LiSi (I41/a): theory against experiment

### Formation energy
| source | value | notes |
|---|---|---|
| DFT (PBE) | -0.204 eV/atom | calculated |
| the RPA on formation and cohesion (on PBEsol's orbitals) | -0.19 eV/atom | calculated |
| r2SCAN meta-GGA | -0.208 eV/atom | calculated |
| DFT (PBEsol) | -0.221 eV/atom | calculated |
| r2SCAN+rVV10 | -0.209 eV/atom | calculated |
| measured | -37 kJ/mol, or -0.19 eV per atom | formation enthalpy, at 298 K, from hydrogen sorption equilibria |
| measured | -36.61 kJ/mol, or -0.1897 eV/atom | formation enthalpy, powder, 298 K |

### Density
| source | value | notes |
|---|---|---|
| r2SCAN meta-GGA | 1.87 g/cm³ | calculated |
| r2SCAN+rVV10 | 1.88 g/cm³ | calculated |
| DFT (PBEsol) | 1.9 g/cm³ | calculated |
| DFT (PBE) | 1.86 g/cm³ | calculated |
| measured | 1.852 g/cm³ | - |

### Volume
| source | value | notes |
|---|---|---|
| r2SCAN+rVV10 | 15.47 Å³/atom | calculated |
| r2SCAN meta-GGA | 15.56 Å³/atom | calculated |
| DFT (PBEsol) | 15.32 Å³/atom | calculated |
| DFT (PBE) | 15.66 Å³/atom | calculated |
| measured | 15.70 Å³/atom | 293 K, diffraction |